First-principles data

Within PBEsol, ordered HgSe0.25S0.75 (P-43m) is found to have a cell volume per atom of 26.3 Å³ per atom.

Measurements on unstrained LiPS3 (C2/m) find a volume of 20.67 Å³/atom (diffraction). LiPS3 (C2/m) (-1% uniaxial strain parallel to [010]) was studied in PBE, where its cell volume per atom equals 21.9 Å³ per atom.

Within r²SCAN, NaHZr2O5 (Cm) is found to have a calculated band gap of 3.27 eV.

Within PET-OMAD-S (machine-learned potential), CdSbAlS4 (I-4) is found to have an E_f of -0.52 eV per atom.

SnGeSeTe (Pmc2_1) ((100) in-plane biaxial strain of +2%) was studied in r2SCAN+rVV10, where its cell volume per atom equals 28.7 Å³ per atom.

Within MS2, a nanosheet of HfVS4 (biaxial strain ε∥ = +2%) is found to have a magnetic moment per atom of 0.17 μB per atom.

Within PBEsol+D3(BJ), Mg2Zn2Se3Te (Cm) (remark: doubtful: it includes the strain energy of another functional's geometry) is found to have an E_f of -0.75 eV per atom.

Sn2GePb7 (Imm2) was studied in LDA, where its electronic density of states near the Fermi level (within about 0.2 eV) equals 0.180 states/eV per atom.

SbGaAs2 (R3m) was studied in PBEsol, where its calculated band gap equals 0.00 eV.

In the lab, AgCuS (room-temperature orthorhombic (beta), Cmc21) shows a band gap of 0.9 eV (optical diffuse reflectance). Within PW91, AgCuS (Pnma) is found to have a calculated band gap of 0.54 eV.

MnFeCo2 (P2/m) (+1% uniaxial strain along [100]) was studied in PBE, where its first-shell Fe bond distance (max.) equals 2.501 Å and its avg. transverse strain εT equals -0.223 %.

Within PBE0@PBE, PbSn5O6 (P4mm) (biaxially strained by +3% in the (001) plane, cell otherwise fixed) is found to have a calculated band gap of 1.92 eV.

MgZn5O6 (P3m1) ((10-10) in-plane biaxial strain of +1.5%) was studied in PBEsol, where its cell volume per atom equals 12.0 Å³ per atom.

Within PBE, Ni4MgSi (P-6m2) (P = 10 GPa) is found to have an electronic density of states near the Fermi level (within about 0.2 eV) of 0.575 states/eV per atom.

PbCdF4 (P4/mmm) was studied in PBE, where its cell volume per atom equals 15.7 Å³ per atom.

Ba2TiSnO6 (Fm-3m) ((001) in-plane biaxial strain of +1.6%) was studied in PBEsol, where its cell volume per atom equals 13.5 Å³ per atom.

Within PBEsol, In2TaVO8 (Amm2) (-2.4% uniaxial strain parallel to [010]) is found to have a lattice parameter a of 6.718 Å, a lattice parameter b of 5.760 Å, a cell length c of 8.783 Å, a theoretical density of 5.761 g/cm³, a mean nearest-neighbour distance of 1.830 Å and a d_min(Ta–first shell) of 1.811 Å.

In experiments on AlN (F-43m), the highest zone-centre phonon is 646 cm⁻¹ (film, infrared spectroscopic ellipsometry). Within PBEsol, wurtzite AlN ((0001) in-plane biaxial strain of -0.5%) (remark: without LO-TO splitting) is found to have a highest optical phonon frequency at Γ of 720 cm^-1.

SrV4Au3O12 (P-1) was studied in r²SCAN, where its largest atomic spin magnetic moment equals 1.710 Bohr magnetons.

A nanosheet of CuSn3O4 was studied in PBEsol (remark: doubtful), where its magnetic moment per atom equals 0.06 μB per atom.

ordered FeS0.5Se0.5 (P4mm) was studied in rVV10 (remark: doubtful), where its electronic density of states near the Fermi level (within about 0.2 eV) equals 0.639 states/eV per atom, its average Fermi velocity equals 2.659 10⁵ m/s, its VRH shear modulus G equals 26.41 GPa, its E_VRH equals 67.09 GPa, its elastic stiffness c11 equals 132.1 GPa and its elastic stiffness c12 equals 68.54 GPa.

Sn5SiGe6 (P31m) ((0001) in-plane biaxial strain of +2%) was studied in PBE, where its cell volume per atom equals 29.4 Å³ per atom.

WGeSi (Ibam) (-1.2% uniaxial strain parallel to [010]) was studied in r²SCAN, where its first-shell Si bond distance (max.) equals 2.696 Å and its avg. transverse strain εT equals 0.166 %.

Within PET-MAD-S 1.6 (machine-learned potential), Al5C3As (P63mc) is found to have a VRH shear modulus G of 62.66 GPa, an E_VRH of 160.9 GPa, an elastic stiffness c11 of 198.1 GPa, an elastic stiffness c12 of 90.16 GPa, an elastic stiffness c13 of 62.53 GPa and an elastic stiffness c33 of 299.1 GPa.

As measured, Si (Cmcm) has a = 3.818, b = 10.692, c = 12.637 Å (powder X-ray diffraction, on the paper's own axes) and a density of 2.163 g/cm³ (Si24). open-framework Si (Si24) was studied in PBE, where its lattice parameter a equals 3.854 Å, its lattice parameter b equals 10.75 Å, its cell length c equals 12.75 Å, its theoretical density equals 2.119 g/cm³ and its mean nearest-neighbour distance equals 2.354 Å.

BaHfO2 (R3m) was studied in PBEsol, where its average Fermi velocity equals 1.982 10⁵ m/s.

ZrSiC2 (P6_3mc) was studied in r²SCAN, where its electron band mass equals 0.25 m0.

Mg2PI (R3m) was studied in PBE+D3(BJ) (remark: doubtful), where its reciprocal of the direction-averaged inverse hole effective mass equals 0.456 m0.

Experimentally, unstrained SiC (P63mc) has a volume of 10.34 Å³/atom (diffraction). Within PBE, 2H-SiC (P6_3mc) ((0001) in-plane biaxial strain of +0.75%) is found to have a cell volume per atom of 10.6 Å³ per atom.

CSi9 (I-4) was studied in LAK (remark: doubtful: it includes the strain energy of another functional's geometry), where its E_f equals 0.08 eV per atom.

Cs2SrZnBr6 (I4/m) was studied in PBE, where its E_f equals -1.69 eV per atom.

Within PET-OMat-S (machine-learned potential), Ge5Sn3 (P3m1) (-1.2% uniaxial strain along [0001]) is found to have a strain energy Es of 1.264 meV/atom and a uniaxial stress (+ tensile, − compressive) of -1.170 GPa.